DFT results

Calculations on WZrN2 [P63/mmc, hexagonal] with PBE yield a volume of 11 Å³/atom.
With MS2, we obtain for ThNi2H2 [P6/mmm, hexagonal] a formation energy of -0.4 eV/atom.
Calculations on KLaSn2O6 [P4/mmm, tetragonal] with PBE (remark: doubtful: it includes the strain energy of another functional's geometry) yield a formation energy of -2.1 eV/atom.
With SCAN, we obtain for cubic tantalum nitride a volume of 11 Å³/atom. Experimentally, TaN (P6/mmm) has a volume of 11.28 Å³/atom (diffraction).
Calculations on VSnTe4 [P2/m] with r²SCAN (remark: not the ground state; doubtful: it includes the strain energy of another functional's geometry) yield a formation energy of -0.3 eV/atom.
With HSE06@PBE, we obtain for a two-dimensional structure of arsenic triselenide an electron affinity of 3.5 eV.
With r²SCAN, we obtain for zinc-blende Si0.5Ge0.5 (at 4 GPa) a bulk modulus of 102 GPa.
Calculations on LiMg6InO8 [P4/mmm, tetragonal] (on the lattice of LiMg6GaO8) with mBJ yield a calculated smallest direct gap of 4.621 eV.